compound & symmetry & case & measured & theory & remark & result \\
\hline
Al2B5N4P3 & R3m & on the lattice of Al2B5N4As3 & - & SOGGA & - & DOS near E$_{F}$ (about ±0.4 eV) 0.126 states/eV per atom \\
Cr4AgHgSe8 & F-43m & - & - & PBEsol & - & DOS near E$_{F}$ (about ±0.4 eV) 0.317 states/eV per atom; electron spin polarization in an energy window around E$_{F}$ 72.32 %; VRH shear modulus G 17.40 GPa; VRH Young's modulus 48.55 GPa; elastic constant C$_{11}$ 96.49 GPa; elastic constant C$_{12}$ 67.03 GPa \\
AtBr$_{2}$Cl & Cmc2$_{1}$ & - & - & r²SCAN+D3(BJ) & - & average volume per atom 34 Å^3/atom \\
CaBiTe$_{2}$Br & C2/m & - & - & PBEsol & - & CBM effective mass 0.21 m_e \\
AuAg$_{3}$ & Pmm2 & - & - & PBEsol & - & unit-cell parameter a 2.877 Å; lattice parameter b 4.707 Å; lattice parameter c 4.940 Å; density ρ 12.92 g/cm3; average nearest-neighbor distance ⟨d$_{NN}$⟩ 2.857 Å \\
TaNb$_{2}$Mo$_{8}$ & C2/m & +1% biaxial strain parallel to (001) & - & r2SCAN & - & longest Nb bond length in the first coordination shell 3.202 Å; ε$_{⊥}$ (normal to the (001) plane) -1.023 % \\
Cu$_{2}$MgSnSTe$_{3}$ & Cm & - & - & MACE-MPA-0 (machine-learned potential) & - & VRH shear modulus G 15.16 GPa; VRH Young's modulus 40.77 GPa; isotropic Poisson ratio (VRH) 0.345; polycrystalline P-wave velocity 3.558 km s⁻¹; shear sound speed (polycrystalline) 1.731 km s⁻¹; Debye temperature (elastic) 190.4 K \\
Sn$_{2}$In$_{2}$Te$_{5}$ & P$\bar{3}$m1 & ordering with P$\bar{3}$m1 symmetry, 29% of pairs unlike & - & rev-vdW-DF2 & - & computed VBM–CBM gap 0.0 eV \\
Cs$_{4}$Ag$_{2}$AsP & Amm2 & - & - & MACE-MPA-0+D3(BJ) (machine-learned potential) & without LO-TO splitting & maximum zone-center phonon frequency (no LO-TO splitting) 294 cm⁻¹ \\
Sb$_{4}$As$_{2}$TeS$_{3}$ & Cm & +0.8% strain applied along the [010] axis & - & vdW-DF-C09 & doubtful: the gap is so narrow that the bands may be crossed or inverted & computed E$_{g}$^dir 0.158 eV \\
D019 Ti3In & P63/mmc & +1% biaxial strain in the (0001) plane, other dimensions held & - & LDA & - & computed VBM–CBM gap 0.0 eV \\
LaSO & Cmce & +3.6% shear deformation between [100] and [001] & unstrained LaSO (Cmce): highest zone-centre phonon 498 cm⁻¹ (powder, Raman) & PBEsol & without LO-TO splitting & maximum zone-center phonon frequency (no LO-TO splitting) 502 cm⁻¹ \\
LiFeHfZrO$_{6}$ & R3 & - & - & PET-OMat-S (machine-learned potential) & - & elastic constant C$_{44}$ 56.05 GPa; isotropic Poisson ratio (VRH) 0.304; polycrystalline P-wave velocity 5.853 km s⁻¹; shear sound speed (polycrystalline) 3.107 km s⁻¹; Debye temperature (elastic) 455.3 K \\
ludlamite H$_{8}$Fe$_{3}$P$_{2}$O$_{12}$ & - & - & - & HSE06 & - & magnetic moment 0.5 Bohr magnetons per atom \\
Hf$_{3}$PdCoAuAl$_{3}$ & P$\bar{6}$ & - & - & PET-OMat-S (machine-learned potential) & - & elastic constant C$_{44}$ 84.74 GPa; isotropic Poisson ratio (VRH) 0.320; polycrystalline P-wave velocity 4.434 km s⁻¹; shear sound speed (polycrystalline) 2.282 km s⁻¹; Debye temperature (elastic) 294.6 K \\
MnCo$_{4}$Pd$_{4}$ & I4/mmm & keeping the MnCo$_{4}$Ni$_{4}$ lattice & - & MACE-MPA-0 (machine-learned potential) & - & VRH shear modulus G 149.3 GPa; VRH Young's modulus 401.8 GPa; elastic constant C$_{11}$ 691.5 GPa; elastic constant C$_{12}$ 260.8 GPa; elastic constant C$_{13}$ 365.1 GPa; elastic constant C$_{33}$ 538.7 GPa \\
Co$_{2}$PtCu$_{2}$ & R$\bar{3}$m & - & - & EAM (force field) & - & elastic constant C$_{44}$ 41.20 GPa; isotropic Poisson ratio (VRH) 0.360; polycrystalline P-wave velocity 4.232 km s⁻¹; shear sound speed (polycrystalline) 1.976 km s⁻¹; Debye temperature (elastic) 287.5 K \\
Sb2Ga2SSe5 & Cm & -0.75% uniaxial strain along [001] & - & PET-MAD-S 1.6+D3(BJ) (machine-learned potential) & - & average volume per atom 24 Å^3/atom \\
Ba$_{4}$Ag$_{8}$SnBiAs$_{6}$ & I$\bar{4}$2m & - & - & r2SCAN & - & unit-cell parameter a 6.538 Å; lattice parameter c 22.93 Å; density ρ 7.417 g/cm3; average nearest-neighbor distance ⟨d$_{NN}$⟩ 2.850 Å \\
TiGe & Cmmm & - & - & LDA & - & computed VBM–CBM gap 0.0 eV \\
Ba$_{2}$Mg$_{4}$PbSn$_{3}$ & P$\bar{4}$m2 & - & - & PET-OMat-S (machine-learned potential) & without LO-TO splitting & maximum zone-center phonon frequency (no LO-TO splitting) 260 cm⁻¹ \\
ScAgZrSe4 & Imma & - & - & r2SCAN & - & formation energy per atom -1.4 eV/atom \\
h-W$_{2}$N$_{3}$ & - & at 4.5 gigapascals & - & r²SCAN+D3(BJ) & - & computed VBM–CBM gap 0.0 eV \\
TaW$_{3}$C$_{2}$N$_{2}$ & Cm & - & - & PET-MAD-S 1.6 (machine-learned potential) & - & bulk modulus 298 GPa \\
Sr2Li2CoO2Se2 & I4/mmm & - & - & PBEsol & - & DOS near E$_{F}$ (about ±0.2 eV) 0.365 states/eV per atom; electron spin polarization in an energy window around E$_{F}$ -80.54 %; largest local magnetic moment (spin contribution) 1.939 Bohr magnetons \\
MgHg$_{2}$STe$_{2}$ & Cm & at 1 gigapascals & - & HSE06 & - & longest Mg bond length in the first coordination shell 2.415 Å; ΔV/V$_{0}$ -2.158 % \\
MnAu$_{2}$Al & Pmmm & - & MnAu2Al (Fm-3m): saturation moment per atom 0.775 μB & TM & - & magnetic moment 0.0 Bohr magnetons per atom \\
β-NiMn & - & -0.5% biaxial strain parallel to (001) & - & PBEsol+SOC & - & magnetic moment 2.1 Bohr magnetons per atom \\
In$_{4}$SnSe$_{8}$ & R3m & +1.5% strain applied along the [1$\bar{1}$00] axis & - & r2SCAN & - & unit-cell parameter a 8.037 Å; lattice parameter c 19.43 Å; density ρ 5.611 g/cm3; average nearest-neighbor distance ⟨d$_{NN}$⟩ 2.650 Å; minimum first-shell distance around Sn 2.650 Å; longest Sn bond length in the first coordination shell 2.874 Å \\
Hg$_{6}$STe$_{5}$ & P3m1 & - & - & PBEsol & without LO-TO splitting & maximum zone-center phonon frequency (no LO-TO splitting) 239 cm⁻¹ \\
HfRuFeGe & F$\bar{4}$3m & - & - & PBEsol & - & formation energy per atom -0.5 eV/atom \\
ZnSnSSe & P6$_{3}$mc & +0.5% biaxial strain parallel to (0001) & - & r²SCAN+rVV10 & - & ε$_{⊥}$ (normal to the (0001) plane) -0.330 % \\